Simulation summary

Crystal; Space group; Case; Method; Remark; Result; observed
FeCoPt2; #216; -; GGA-PBE; -; energy of formation 0.03 eV per atom; -
Ir2B3; #12; -1.5% [001] uniaxial strain; r2SCAN meta-GGA; -; volume 10.1 Å³ per atom; -
PtPdSi2; P21; -; PET-OMat-S (machine-learned potential); -; "shear modulus (Hill average) 64.75 GPa; Young's modulus (Hill average) 170.8 GPa; Poisson's ratio (Hill average) 0.319; longitudinal speed of sound in a polycrystal 5.000 km/s; transverse speed of sound in a polycrystal 2.576 km/s; elastic Debye temperature 346.5 K"; -
ordered In0.5Ga0.5As; #156; under biaxial strain of +1.6% in the (0001) plane; MACE-MPA-0 (machine-learned potential); -; volume 27.5 Å³ per atom; -
CsNiVF6; #74; -; r2SCAN meta-GGA; -; net moment 0.00 μB per atom; -
ZrPtS2Se2; -; sheet, isotropic in-plane strain of +1.5%; DFT-LDA; -; mean electron mass 0.40 electron masses; -
NbSnS4; -; sheet; AM05; -; work function 5.61 eV; -
CoPtNi2; P2/m; -; GGA-PBE; -; "lattice constant a 4.441 Å; lattice constant b 2.633 Å; lattice constant c 4.456 Å; density 12.53 g/cm³; mean distance to the nearest neighbour 2.579 Å; β of the conventional cell 109.1 °"; -
3R-MoS2; -; +3.6% [11-20] uniaxial strain; PBE+D3(BJ); -; lowest optical phonon at the zone centre (negative if imaginary) 280.6 cm⁻¹; -
Ta3Al5; #47; under biaxial strain of -1.2% in the (010) plane; MACE-MPA-0 (machine-learned potential); -; volume 16.1 Å³ per atom; -
Fe3WSb4; #10; -; MACE-MPA-0 (machine-learned potential); -; "shear modulus (Hill average) 48.00 GPa; Young's modulus (Hill average) 124.8 GPa"; -
CdHg2Zn3Te6; #8; -; GGA-PBEsol; -; "lattice constant a 23.14 Å; lattice constant b 4.430 Å; lattice constant c 7.284 Å; density 6.563 g/cm³; mean distance to the nearest neighbour 2.688 Å; β of the conventional cell 90.03 °"; -
ScAl3O6; #146; -; GGA-PBEsol; doubtful; hole mass (harmonic mean over directions) 1.026 m_e; -
GeSi2O6; C2; -; r²SCAN+D3(BJ); -; volume 12.6 Å³ per atom; -
HgCdSeTe; #156; -; MACE-MPA-0 (machine-learned potential); -; volume 33.6 Å³ per atom; -
Ti5RhAl10; #99; -; r2SCAN meta-GGA; -; volume 15.5 Å³ per atom; -
Ti4FePb2; #140; -; GGA-PBE; -; energy of formation -0.15 eV per atom; -
HfSi2O6; C222; +1.8% shear strain between [100] and [010]; DFT-LDA; -; mean electron mass 0.56 electron masses; -
L10 NiFe; #123; -; MEAM (force field); -; bulk modulus 180 GPa; -
TaNb2N3; #38; -; SevenNet-l3i5 (machine-learned potential); -; volume 11.1 Å³ per atom; -
ordered Mg0.5Zn0.5Te; #156; under biaxial strain of +4.5% in the (11-20) plane; RPBE; -; "energy relative to the unstrained cell 25.72 meV/atom; mean in-plane stress, positive in tension 2.688 GPa"; -
ordered AlP0.5As0.5; #160; under biaxial strain of -1.2% in the (11-20) plane; GW (G0W0@PBE); -; theoretical smallest direct gap 2.896 eV; -
Ba2FeNbO6; #25; -; PET-OMat-S (machine-learned potential); -; volume 14.0 Å³ per atom; -
Pb4SSe2Te; #156; lattice fixed to that of Hg4SSe2Te; GGA-PBEsol; -; density of states within about 0.2 eV of the Fermi level 0.421 states/eV per atom; -
Y2InGa3N6; #157; -; GGA-PBEsol; -; mean electron mass 0.16 electron masses; -
CdSnS2; #99; P = 0.5 GPa; rev-vdW-DF2; -; "lattice constant a 5.016 Å; lattice constant c 3.796 Å; density 5.133 g/cm³; mean distance to the nearest neighbour 2.643 Å; shortest distance from Sn to its first shell of neighbours 2.814 Å; longest distance from Sn to its first shell of neighbours 2.814 Å"; -
Sb4S3SeTe2; -; sheet, +4% uniaxial strain along the shortest lattice vector; GGA-PBEsol; without LO-TO splitting; top optical phonon 246 cm⁻¹; -
ordered Cd0.5Zn0.5O; #26; -; r²SCAN+rVV10; doubtful: it includes the strain energy of another functional's geometry; energy of formation -1.44 eV per atom; -
Pb2ZrTaO6; #123; -; GGA-PBEsol; -; "lattice constant a 4.096 Å; lattice constant c 8.188 Å; density 9.461 g/cm³; mean distance to the nearest neighbour 2.193 Å"; -
KLuSn2O6; #123; -; PW91; -; theoretical band gap 1.48 eV; -
MgAlSi; P4/nmm; -; rev-vdW-DF2; -; volume 18.1 Å³ per atom; -
SbO2; #225; -; MACE-MPA-0 (machine-learned potential); -; volume 12.4 Å³ per atom; SbO2 (Pna21): volume 12.83 Å³/atom (diffraction)